Computed values

Substitutional As on the N site (As_N) (site 2 of 3) in HfN₃NbTi (space group C2) (1 in 15) was studied in PBEsol, where its DOS within ~0.4 eV of EF equals 0.384 states/eV per atom.
CInTi₂ MAX phase was studied in r2SCAN+SOC, where its DOS within ~0.4 eV of EF equals 0.341 states/eV per atom.
Substitutional Ge on the Bi site (Ge_Bi) in Bi₃Sr₄ (space group I4̄3d) (16.7% Ge) was studied in PBE+D3(BJ) (remark: doubtful), where its DOS within ~0.4 eV of EF equals 0.677 states/eV per atom.
Within PBEsol, Pb substituting for Ti (next to 2 C and 4 N) in Ti2CN (space group Pmmn) (6.25% Pb) is found to have a DOS within ~0.4 eV of EF of 0.306 states/eV per atom.
Within LDA (VWN), MoS₄Ta (space group Pmmn) (remark: doubtful) is found to have a DOS within ~0.4 eV of EF of 0.429 states/eV per atom.
Within LDA, substitutional C on the N site (C_N) (1-fold site) in AlAsGaN (space group P3m1) (12.5% C) is found to have a DOS within ~0.4 eV of EF of 0.103 states/eV per atom.
A neutral Mg-site vacancy (V_Mg) in B2 MgRh (32-atom cell) was studied in LDA, where its DOS within ~0.4 eV of EF equals 0.826 states/eV per atom.
Substitutional Hf on the Ti site (Hf_Ti) (6-fold site) in Al₂C₄Nb₃Ti₃ (space group P3̄m1) (11.1% Hf) was studied in PBEsol, where its DOS within ~0.4 eV of EF equals 0.321 states/eV per atom.
ZnMn2Se4 (space group Fd-3m) was studied in r²SCAN, where its DOS within ~0.4 eV of EF equals 0.330 states/eV per atom, its spin polarization near the Fermi level equals 95.82 % and its largest atomic spin magnetic moment equals 3.928 μ_B.
NbRu3 (space group P4/mmm) (under -1.6% of biaxial strain in the (001) plane) was studied in LDA, where its DOS within ~0.4 eV of EF equals 1.065 states/eV per atom.
CGeSi₂ (space group R3m) was studied in PW91, where its DOS within ~0.4 eV of EF equals 0.267 states/eV per atom.
Within PBEsol, Os4Cd3Si3 (space group C2/m) is found to have a DOS within ~0.4 eV of EF of 0.656 states/eV per atom.
GaInScZr₃ (space group P3m1) was studied in PBEsol, where its DOS within ~0.4 eV of EF equals 1.098 states/eV per atom.
Nb substituting for Zr in ZrNi4Zn (space group F-43m) (1 in 4) was studied in PBEsol, where its DOS within ~0.4 eV of EF equals 0.728 states/eV per atom.
Within r²SCAN, substitutional Br on the Te site (Br_Te) in PtSe₂Te₂Ti (space group P3̄m1) (25% Br) is found to have a DOS within ~0.4 eV of EF of 0.608 states/eV per atom, a spin polarization near the Fermi level of 20.68 %, a net spin magnetization integrated over the cell of 0.596 μ_B and a largest atomic spin magnetic moment of 0.314 μ_B.
A neutral Zn-site vacancy (V_Zn) in LaTh₃Zn₂ (space group Fmm2) (24-atom cell) was studied in AM05, where its DOS within ~0.4 eV of EF equals 1.242 states/eV per atom.
Within WC, substitutional C on the N site (C_N) (site 1 of 4) in CrMoN₂ (space group P3m1) (25% C) (remark: doubtful) is found to have a DOS within ~0.4 eV of EF of 0.491 states/eV per atom.
Within LDA, substitutional Pd on the Pt site (Pd_Pt) (next to 2 Au and 10 Pt) in AuPt₇ (space group Fm3̄m) (14.3% Pd) (remark: doubtful) is found to have a DOS within ~0.4 eV of EF of 1.314 states/eV per atom.
Within PBE, a neutral Al-site vacancy (V_Al) (next to 8 Al and 4 Ta) in Al₆NbTa (space group P4/mmm) (32-atom cell) is found to have a DOS within ~0.4 eV of EF of 0.298 states/eV per atom.
Within PBEsol, β-Co is found to have a DOS within ~0.4 eV of EF of 1.134 states/eV per atom, a spin polarization near the Fermi level of -62.52 % and a largest atomic spin magnetic moment of 1.631 μ_B. Experiment gives Co (cubic close-packed (fcc), nanocrystalline, Fm-3m) an ordered moment of 1.8 μB (film, 21.6 nm, for Co, 300 K, SQUID magnetometry).
A neutral S vacancy (next to 3 Ta) in CrTaS4 (space group P-6m2) (24-atom cell) was studied in rev-vdW-DF2, where its DOS within ~0.4 eV of EF equals 0.453 states/eV per atom.
Mn₂SnW (space group Fm3̄m) was studied in LAK (remark: doubtful: a missing or small moment may come from starting with too little spin, or none), where its DOS within ~0.4 eV of EF equals 0.200 states/eV per atom.
C3GeSi6 (space group Cm) was studied in PBEsol (remark: doubtful), where its DOS within ~0.4 eV of EF equals 0.180 states/eV per atom.
Substitutional Zr on the Hf site (Zr_Hf) in CHfN₂Nb₂ (space group P3̄m1) (1 in 4) was studied in PBE, where its DOS within ~0.4 eV of EF equals 0.356 states/eV per atom.